PBEsol run on Cu3Pd2Y2 (1 0 0) surface [No. 12], 13.3 Å film finished: density of states within about 0.2 eV of the Fermi level = 0.516 states/eV per atom
PBEsol run on Fe4Co4Ni5 [I4/m] (remark: without LO-TO splitting) finished: highest zone-center phonon = 283 cm⁻¹
r2SCAN run on Ni2LaSi2 (1 0 0) surface [No. 129], 6.1 Å film finished: surface energy = 1.46 J/m²
r2SCAN run on rock-salt HfN [No. 225], substitutional zirconium on the hafnium site, 1 in 27 finished: lattice constant a = 4.528 Å, mean distance from the doped site to its 6 nearest neighbours = 2.303 Å, change in volume per atom = 0.177 %
optB88-vdW run on 6R-TaSe2, substitutional strontium on the tantalum site (site 1 of 2), 1 in 8 (remark: doubtful: it includes the strain energy of another functional's geometry) finished: substitution energy = 0.48 eV
HSE06 run on ordered GeSe0.5Te0.5 [No. 160] finished: calculated widest gap near the Fermi level = 0.781 eV, calculated gap between filled and empty levels = 0.781 eV
r2SCAN run on Ag2In2Se3Te [C2], P substituting for Te, 1 in 4 finished: substitution energy = 1.26 eV
r2SCAN+SOC run on Sn2Rh (1 0 1) surface [No. 140], 10.6 Å film finished: density of states within about 0.2 eV of the Fermi level = 0.544 states/eV per atom
PBEsol run on ZnCd3S3Te (0 1 0) surface [No. 8], 4.1 Å film finished: calculated smallest direct gap = 2.431 eV
PBEsol+DMFT run on Cr3W (1 1 0) surface [No. 225], 4.1 Å film finished: largest lasting moment of a d shell in the paramagnet = 0.319 μB, largest instantaneous moment of a d shell = 2.036 μB, mass enhancement of the quasiparticles = 1.276
r2SCAN run on GaCs3P2 [No. 14] finished: formation energy = -0.58 eV per atom
PBEsol+DMFT run on MoBa2O4 (0 0 1) surface [No. 139], 20.2 Å film finished: largest lasting moment of a d shell in the paramagnet = 1.087 μB, largest instantaneous moment of a d shell = 1.939 μB, mass enhancement of the quasiparticles = 2.231
PBEsol+D3 run on Pb2CdBeAs4 [No. 121] finished: density of states within about 0.4 eV of the Fermi level = 0.178 states/eV per atom
MACE-MPA-0 (machine-learned potential) run on Hf2ZnN [R-3m] finished: bulk modulus = 161 GPa
PET-OMat-S (machine-learned potential) run on Ni3PdGeSi [No. 156] finished: formation energy = -0.40 eV per atom
HSE06 run on SnSr2O4 [No. 138], substitutional cadmium on the strontium site, 1 in 8 finished: calculated widest gap near the Fermi level = 3.934 eV, calculated gap between filled and empty levels = 3.934 eV; vs experiment: undoped SnSr2O4 (Cmce): optical gap = 4.6 eV (roughly, at an unstated temperature, by optical absorption)
optB88-vdW run on AuIr2Lu2YMg3 [No. 38] finished: density of states within about 0.4 eV of the Fermi level = 0.582 states/eV per atom
r2SCAN-L run on SnGeSiO6 (11-20) surface [No. 149], 7.2 Å film (remark: doubtful: the cells may differ in a second way, such as a distortion that only some of them made, so their differences needn't come from the stated change) finished: calculated band gap = 2.17 eV
PET-OMat-S (machine-learned potential) run on V4Rh5 [I4/mmm] (remark: doubtful: the cell is unstable against strain in DFT) finished: bulk modulus = 215 GPa
r2SCAN run on AlZn2NO2 [No. 36], substitutional lead on the aluminum site, 1 in 6 finished: net spin moment of the cell = 0.926 μB, largest spin moment on one atom = 0.204 μB
PBEsol run on TiSbTe [No. 71] (remark: without LO-TO splitting) finished: highest zone-center phonon = 280 cm⁻¹
r2SCAN run on Cr3Mn5W4Ge2Si2 [No. 42] finished: density of states within about 0.4 eV of the Fermi level = 0.813 states/eV per atom
r2SCAN+D3(BJ)-ATM run on Tl3Cs2Br5 [No. 12], neutral thallium-site vacancy (6-fold site), 30-atom cell finished: calculated widest gap near the Fermi level = 3.151 eV, calculated gap between filled and empty levels = 0.000 eV
optPBE-vdW run on Co2NiSe4 (0 1 0) surface [No. 12], 5.3 Å film (remark: doubtful: it includes the strain energy of another functional's geometry) finished: surface energy = 0.68 J/m²